DFT results

NbGeSb [P4/nmm], (001) face | r2SCAN (remark: on (001), N next to Nb, H to Sb) | r²SCAN barrier height ΔE‡ for dissociating adsorbed NH$_3$: 1.53 eV | energy barrier for dissociating gaseous NH$_3$ on the surface (r²SCAN): 1.30 eV | r2SCAN dissociative adsorption energy of NH$_3$ (adjacent fragments): 0.99 eV | E$_{TS}$(NH$_3$ dissociation, r²SCAN): 1.304 eV
Nb$_2$RaO$_6$ [P2$_1$/c] | HSE06 | calculated E$_g$ (direct): 4.62 eV
RuY$_6$O$_{12}$ [R$\bar{3}$] | HSE06 | calculated E$_g$ (direct): 1.08 eV | calculated band gap including spin-orbit coupling: 1.08 eV
Ti$_3$CaBa$_2$O$_9$ [P4/mmm] | r²SCAN+rVV10, without spin-orbit coupling, over all directions | electron effective mass: 0.71 m0
Ga$_2$CdSiN$_4$ [I$\bar{4}$2m], (101) face | r2SCAN | specific surface energy: 2.16 J m-2
GaZnLuO$_4$ [R3m] | r2SCAN | shear modulus of elasticity: 66 GPa | Young's modulus (Y): 176 GPa
Cu3Au-type ZnPt$_3$, neutral zinc vacancy (V$_{\mathrm{Zn}}$) | r2SCAN | vacancy-induced change in total magnetic moment: 0.00 μ_B
Sr$_2$PO$_3$N [Pnma] | r²SCAN+U ΔSCF, scaled to measurement | predicted lowest Ce³⁺ 4f → 5d excitation energy: 3.60 eV
Sr2HoIrO6 [C2/m], neutral O vacancy, O-rich | r2SCAN | energy of formation: 3.98 eV
Zn$_8$RhSi$_7$Sb$_{16}$ [I$\bar{4}$], (112) face | r2SCAN | specific surface energy: 0.63 J m-2
Cs$_2$SiSe$_4$ [C2/m] | r²SCAN+rVV10 | formation enthalpy: -1.05 eV/atom
ZrCuAgTe$_3$ [C2/m], temperature: 300 | r²SCAN+rVV10 | max. principal κ$_L$ (300 K, BTE, r2SCAN): 1.69 W/m·K | directionally averaged lattice thermal conductivity κ$_l$ at room temperature for a monoisotopic composition (Peierls–Boltzmann equation, r2SCAN): 1.30 W/m·K | 4-phonon to total scattering rate ratio for heat-carrying modes (phonon BTE, r2SCAN, 300 K): 16.0 % | Λ$_{50}$ at room temperature (phonon BTE, r2SCAN): 45.1 nm | lattice thermal conductivity along the a axis at room temperature from the Boltzmann transport equation with r2SCAN: 1.31 W/m·K | κ$_{lat}$,b (300 K, BTE, r2SCAN): 1.69 W/m·K
ordered Hf$_{0.5}$Ti$_{1.5}$Si [Fmm2], (010) face | r2SCAN | specific surface energy: 2.63 J m-2
InBa$_2$SbO$_6$ [Fm$\bar{3}$m], pH: 7 | a Pourbaix diagram (r²SCAN, with tabulated energies of ions and oxides) | Gibbs free energy relative to the stable Pourbaix phases at 1.23 V and pH 7: 0.21 eV/atom | atomic fraction lost to dissolution or gas evolution at pH 7 and 1.23 V (excluding O and H): 50 % | V(O-containing solid products)/V(parent) at pH 7, E = 1.23 V: 0.5
GaAs (gallium monoarsenide), lithium atom occupying a gallium lattice site (Li$_{\mathrm{Ga}}$) | the study of a defect (r²SCAN, against HSE06's band edges) | mid-gap defect formation energy in the most favourable chemical-potential limit: 1.00 eV
Ti4C3 [C2/m] | PBEsol | shear modulus of elasticity: 135 GPa | Young's modulus (Y): 333 GPa
Ga$_3$Fe$_3$Si$_2$ [P$\bar{1}$], (010) face | r2SCAN | specific surface energy: 1.27 J m-2
CuPtGe$_{24}$Si$_{32}$P$_6$ [P1] | r2SCAN | atomic volume: 20.7 Å³ per atom
Hg$_2$CuBSe$_4$ [I$\bar{4}$] | HSE06 | calculated bandgap: 0.71 eV
IrNi$_3$Dy$_4$ [Pmm2], (001) face | RPA, on RPBE's structures | adsorption energy of CO in the random phase approximation: -1.67 eV
VTeS [C2/m] | r²SCAN+rVV10 | crystallographic density D$_x$: 5.37 g cm⁻³ | decomposition energy ΔE$_d$ (compound minus competing phases): 105 meV/atom | cohesive energy of the solid: 4.31 eV/atom | density of states at the Fermi level: 0.40 per eV per atom
Pd$_4$CaSi$_2$ [P4$_2$/mnm], (110) face | r2SCAN | specific surface energy: 1.42 J m-2
Y$_2$CuGeBi [P6$_3$/mmc], (0001) face | r2SCAN | specific surface energy: 1.26 J m-2
Ni$_3$ZrSi$_2$ [C2/m], (11$\bar{3}$) face | RPBE | *OH adsorption energy ΔE from RPBE: -0.89 eV | adsorption energy of atomic chlorine at the GGA-RPBE level: -1.50 eV | DFT-RPBE adsorption energy of atomic chlorine minus that of OH: -0.607 eV
Lu2ZnS4 [Pnma] | r2SCAN | magnetization M: 0.00 Bohr magnetons per atom
SnZrF$_6$ [R$\bar{3}$] | HSE06 | calculated E$_g$ (direct): 5.62 eV | calculated band gap including spin-orbit coupling: 5.54 eV
BaGeO$_3$ (barium metagermanate) [P2$_1$2$_1$2$_1$], fluorine interstitial (F$_{\mathrm{i}}$) | r²SCAN, against HSE06's band edges | donor ionisation energy (E$_C$ − E$_D$): 4.69 eV | deepest defect energy level (above the VBM or below the CBM, whichever is closer): 1.52 eV | defect acceptor level above the valence band edge: 1.52 eV
NiGeSb [P2$_1$/c] | r²SCAN+rVV10 | average energy of a set of vacancies: 1.81 eV
Pt$_5$Si$_2$ [C2/c] | r2SCAN | bulk elastic modulus: 218 GPa
La3N2 [P-3m1] | r²SCAN+D4 (remark: the magnetic order is undecided) | magnetization M: 0.14 Bohr magnetons per atom
CuYSi [P6$_3$/mmc], (11$\bar{2}$0) face, slab: large | RPBE | adsorption energy of atomic hydrogen at the GGA-RPBE level: -0.738 eV
SmNb2N4 [Pnma] | HSE06 (remark: 4f levels left out) | calculated bandgap: 0.00 eV